First-principles data

crystal & symmetry & method & remark & enthalpy of formation [eV atom⁻¹] & experiment \\
\hline
samarium cobalt carbide (SmCo₄C) & P6/mmm, No. 191 & GGA-PBE & - & -0.12 & - \\
Mg3CuO4 & C2/m & MACE-MPA-0 (machine-learned potential) & - & -2.22 & - \\
vacancy-ordered double perovskite cesium hexabromostannate & #225 & LDA & - & -1.58 & - \\
PbPt$_6$Si$_2$ & #174 & r²SCAN & - & -0.43 & - \\
Ga$_4$In$_3$As$_7$ & #160 & GGA-PBE & - & -0.27 & - \\
PtNbTe$_4$ & #10 & GGA-PBE & doubtful: it includes the strain energy of another functional's geometry & -0.21 & - \\
yttrium tantalate & #115 & GGA-PBE & doubtful: it includes the strain energy of another functional's geometry & -3.03 & YTaO4 (M' monoclinic, P2/c): formation enthalpy = -2067 kJ/mol (powder, 298 K, oxide melt solution calorimetry with literature oxide enthalpies) \\
Cr$_3$Nb$_2$Zr$_3$N$_8$ & #6 & r²SCAN & doubtful: it includes the strain energy of another functional's geometry & -1.26 & - \\
WHfO$_5$ & #107 & LDA & doubtful: it includes the strain energy of another functional's geometry & -2.85 & - \\
MoCrO$_6$ & #123 & GGA-PBE & - & -1.46 & - \\
Co$_{11}$MnTb$_2$P$_7$ & #6 & GGA-PBE & - & -0.79 & - \\
tin dioxide & #15 & r²SCAN & doubtful: it includes the strain energy of another functional's geometry & -1.54 & SnO2 (rutile, P42/mnm): formation enthalpy = -2.006 eV/atom \\
BiAlSe2Te & R3m & LDA & - & -0.42 & - \\
CuHgCl4 & P-4m2 & r²SCAN & doubtful: it includes the strain energy of another functional's geometry & -0.65 & - \\
CdHgZn2S4 & Cm & AM05 & - & -0.56 & - \\
ZrHf$_2$SiO$_8$ & #38 & MACE-MPA-0 (machine-learned potential) & - & -3.24 & - \\
Nb$_2$ZrPb$_3$O$_9$ & #65 & SevenNet-0 (machine-learned potential) & - & -2.10 & - \\
Pd$_2$BaP$_2$ & #123 & LDA & doubtful: it includes the strain energy of another functional's geometry & -0.85 & - \\
SnZrHfSe$_6$ & #156 & rev-vdW-DF2 & doubtful: it includes the strain energy of another functional's geometry & -1.03 & - \\
NbWS2Se2 & P3m1 & LDA & doubtful: it includes the strain energy of another functional's geometry & -0.93 & - \\
Ti2ZrTaSi4 & Pm & GGA-PBEsol & doubtful: it includes the strain energy of another functional's geometry & -0.80 & - \\
CdHf$_2$ & #139 & GGA-PBE & - & -0.08 & - \\
InSc$_2$Y$_3$N$_6$ & #156 & PW91 & doubtful: it includes the strain energy of another functional's geometry & -1.68 & - \\
Sb2IrCoO6 & P4mm & BLYP & doubtful: it includes the strain energy of another functional's geometry & -0.70 & - \\